At the r²SCAN level, LiCu2VO4 in Pmn21 shows a density of 4.65 g/cm3, an energy above the lowest-energy combination of other phases of 35 meV/atom and a cohesive energy (E_coh) of 4.92 eV atom⁻¹. According to r2SCANh, orthorhombic PbLaO₂Cl in Cmcm has a cell volume per atom of 20 Å³ per atom. At the r2SCAN+U level, orthorhombic FeCrO₄ (iron chromium oxide) in Cmcm shows a calculated band gap Eg of 0.0 eV. According to HSE06+D3, rutile TiO₂ has a magnetic moment per atom of 0.0 Bohr magnetons per atom. At the r²SCAN level, orthorhombic ordered WTe₀.₅Se₀.₅S in Pmn2₁ shows a calculated band gap Eg of 1.0 eV. In experiments on AlPO4 (berlinite, P3121), the density is 2.64 g/cm³ (natural crystal). According to r²SCAN, monoclinic AlPO₄ in Cc has a density of 2.17 g/cm3, an energy above the lowest-energy combination of other phases of 8 meV/atom and a cohesive energy (E_coh) of 5.91 eV atom⁻¹. According to r2SCAN+rVV10, orthorhombic intermetallic K₂CaMgBi₂ in Pccm has a magnetic moment per atom of 0.0 Bohr magnetons per atom. According to GGA-PBE, trigonal ordered Cs₃.₅K₃.₅AsTe₂ in P3m1 has a formation energy per atom of -0.7 eV atom⁻¹. According to r²SCAN, orthorhombic La₂SnS₅ (lanthanum tin sulfide) in Pbam has a density of 5.07 g/cm3 and a cohesive energy (E_coh) of 5.02 eV atom⁻¹. According to r²SCAN, tetragonal KAuMoS₄ (potassium gold molybdenum sulfide) in I4̄ has a cell volume per atom of 26 Å³ per atom. According to DD-RSH-CAM with spin-orbit coupling, Sr2SiSe4 in Ama2 has a calculated difference between the lowest direct and fundamental band gaps (E_dir − Eg) in DD-RSH-CAM of 0.00 eV. According to GGA-PBE, α-NaAlO₂ has a cell volume per atom of 10 Å³ per atom. According to r²SCAN, orthorhombic RhGe₃O₈ in Cmmm has a density of 6.46 g/cm3, an energy above the lowest-energy combination of other phases of 39 meV/atom and a cohesive energy (E_coh) of 4.88 eV atom⁻¹. At the r2SCAN+U level, hexagonal BaV₂F₆ (barium vanadium fluoride) in P6₃/mmc shows a density of 4.02 g/cm3. According to GGA-PBE, tetragonal Mn₂VF₆ (manganese vanadium fluoride) in P4₂/mnm has a maximum local moment m_max of 4.17 Bohr magnetons, a magnetization of 0.00 T and an energy change from FM to the most stable non-FM ordering of -42 meV per magnetic atom. At the rev-vdW-DF2 level, monoclinic SBr₂ in P2₁ shows a formation energy per atom of 0.1 eV atom⁻¹. According to optB86b-vdW, trigonal SrSn₂Cl₆ (strontium tin chloride) in P31m has a magnetic moment per atom of 0.0 Bohr magnetons per atom. At the r²SCAN level, hexagonal La₂PtP₂ (lanthanum platinum phosphide) in P6₃/mmc shows a formation energy per atom of -1.7 eV atom⁻¹. According to r²SCAN, B9O in C2/m has a calculated band gap Eg of 2.0 eV. When Sr(ClO2)2 (Ccce) is measured, the volume is 16.28 Å³/atom (293 K, diffraction). According to r²SCAN, Sr(ClO2)2 in Ccce has a cell volume per atom of 16 Å³ per atom. According to r²SCAN, cubic perovskite RbMgF₃ in Pm3̄m has a formation energy per atom of -3.5 eV atom⁻¹. According to a fit to the RPA's screening (on r2SCAN's bands), rhombohedral BaSrPI in R3̄m has a screening parameter of 1.15 Å⁻¹. According to r2SCAN+U, orthorhombic Cs₃NiO₄ (cesium nickel oxide) in Pnma has a maximum local moment m_max of 2.07 Bohr magnetons, a magnetization of 0.00 T and an energy change from FM to the most stable non-FM ordering of -5 meV per magnetic atom. When CrF2 (P21/c) is measured, the volume is 12.96 Å³/atom (diffraction). According to r2SCAN+rVV10, CrF2 in P42/mnm has a cell volume per atom of 14 Å³ per atom.